DFT results

Mo2WTaSe8 (Pmm2), under +2.25% shear between [100] and [001] by PW91 (remark: doubtful) -> N(E) within ~0.4 eV of E_F 0.275 states/eV per atom
Sr2LaNbO6 (Pmm2), +3% biaxial strain in the (001) plane by PBEsol -> lattice parameter along the a axis 4.113 Å, b lattice parameter 8.067 Å, cell parameter along the c axis 5.229 Å, ρ 4.815 g/cm³, mean NN distance 2.097 Å, smallest first-neighbour distance of oxygen 1.819 Å
Al5Cu2Ni3 (P4/mmm), ε = +3% along [110], all other strain components zero by WC -> calculated band-gap energy 0.00 eV
VTaO5 (Pmn21), -0.8% (010) biaxial strain by WC -> calculated minimum direct energy gap 1.837 eV
titanium monosulfide (P63/mmc), uniaxially strained by +3% along [11-20] by vdW-DF-C09 (remark: without LO-TO splitting) -> highest Γ-point phonon frequency 355 cm^-1
γ-indium monoselenide by HSE06 -> calculated band-gap energy 1.02 eV [experiment: band gap 1.35 eV (layered bulk crystal, polytype not specified, optical transmission)]
AlInO3 (Pm-3m), at 4 gigapascals by revPBE -> N(E) within ~0.2 eV of E_F 0.259 states/eV per atom
Cd2Mg2SSeTe2 (Pmm2) by PET-OMat-S (machine-learned potential) -> Hill-averaged shear modulus G_H 14.38 GPa, isotropic Young's modulus in the Voigt–Reuss–Hill (VRH) scheme 38.54 GPa, polycrystalline Poisson's ratio ν (Hill average) 0.340, v_L (polycrystal) 3.699 km/s, polycrystalline shear wave velocity 1.822 km/s, Θ_D (elastic) 194.6 K
ordered W0.5Mo0.5Se2 (P-6m2) by PBE+D3(BJ) -> hole effective mass m_h* harmonically averaged over directions 0.881 m_0
B2AsSb (P-4m2) by PBEsol -> volume per atom 15.7 Å³/atom
ZrPbSr2O6 (Fm-3m) by MACE-MPA-0 (machine-learned potential) (remark: without LO-TO splitting) -> highest Γ-point phonon frequency 764 cm^-1
barium zinc fluoride (R-3m), at 10 gigapascals by PET-OMat-S (machine-learned potential) -> volume per atom 14.0 Å³/atom [experiment: BaZnF4 (Cmc21) at ambient pressure: volume 14.93 Å³/atom (290 K, diffraction)]
PtPdSi (P-62m) by PET-OMat-S (machine-learned potential) -> C44 75.69 GPa, polycrystalline Poisson's ratio ν (Hill average) 0.374, v_L (polycrystal) 4.570 km/s, polycrystalline shear wave velocity 2.053 km/s, Θ_D (elastic) 281.1 K
W3TaGeSi7 (Cm) by optB88-vdW -> N(E) within ~0.4 eV of E_F 0.215 states/eV per atom
AuNaCs2Cl6 (I4/mmm), at 1.5 gigapascals by PBE -> volume per atom 29.6 Å³/atom
Na2O (Pn-3m) by LDA -> calculated minimum direct energy gap 0.615 eV